Computed values

tetragonal SnWO4 (space group I41md)
functional: GGA-PBEsol
volume: 12.4 Å³/atom
observed: SnWO4 (Pnna): volume 13.65 Å³/atom (diffraction)

orthorhombic ZrGeTe4 (space group Cmc21)
functional: GGA-PBE
volume: 32.1 Å³/atom
observed: volume 29.04 Å³/atom (150 K, diffraction)

In6AlGaTe8 (space group Amm2)
functional: PET-MAD-S 1.6 (machine-learned potential)
volume: 32.8 Å³/atom

niccolite (NiAs)
functional: MACE-MPA-0 (machine-learned potential)
volume: 14.6 Å³/atom
observed: volume 14.07 Å³/atom (diffraction)

tetragonal Cs2PdHgICl5 (space group I4mm)
functional: SevenNet-0 (machine-learned potential)
volume: 35.0 Å³/atom

trigonal GaAlNAs (space group P3m1)
functional: GGA-PBE
volume: 17.1 Å³/atom

trigonal ordered Ga0.5Al0.5Sb0.5P0.5 (space group P3m1)
functional: PET-OMAD-S (machine-learned potential)
volume: 24.4 Å³/atom

orthorhombic MnCo3 (space group Pmmm)
functional: PET-OMat-S (machine-learned potential)
volume: 10.8 Å³/atom

rhombohedral SbScSeTe2 (space group R3m)
functional: DFT-LDA
volume: 27.4 Å³/atom

α-PbO (space group P4/nmm)
functional: rev-vdW-DF2
volume: 20.5 Å³/atom
observed: volume 19.84 Å³/atom (diffraction)

rhombohedral ordered In0.4Ga0.2Al0.4As (space group R3m)
functional: GGA-PBEsol
volume: 24.9 Å³/atom

beta-Sn (space group I41/amd)
functional: rSCAN
volume: 27.5 Å³/atom
observed: volume 27.06 Å³/atom (298 K, diffraction)

γ-TiAl (space group P4/mmm)
functional: MACE-MPA-0 (machine-learned potential)
volume: 16.1 Å³/atom

TaSe2 (space group P63/mmc)
functional: DFT-LDA
volume: 21.0 Å³/atom
observed: volume 21.58 Å³/atom (diffraction)

orthorhombic ordered YTa0.5Nb0.5O4 (space group C222)
functional: SevenNet-l3i5 (machine-learned potential)
volume: 15.2 Å³/atom

orthorhombic CdCuGe (space group Ima2)
functional: GGA-PBEsol
volume: 16.5 Å³/atom

Sn3Se5S (space group R3)
functional: PBE+D3(BJ)
volume: 25.1 Å³/atom

rhombohedral BaGeF6 (space group R-3m)
functional: GGA-PBE
volume: 14.6 Å³/atom
observed: volume 13.63 Å³/atom (diffraction)

monoclinic ordered Cd0.25Zn0.75O (space group Pm)
functional: revPBE+D3(BJ)
volume: 13.2 Å³/atom

Sn3PbTe4 (space group Pm-3m)
functional: GGA-PBE
volume: 33.5 Å³/atom

orthorhombic Li2SiO3 (space group Cmc21)
functional: PET-OMAD-S (machine-learned potential)
volume: 9.8 Å³/atom
observed: volume 9.84 Å³/atom (diffraction)

monoclinic HfSnS2Se2 (space group Pm)
functional: optB88-vdW
volume: 25.5 Å³/atom

trigonal AlBNP (space group P3m1)
functional: r²SCAN
volume: 11.5 Å³/atom

La3GdPt4Bi4 (space group P-43m)
functional: GGA-PBE
volume: 27.7 Å³/atom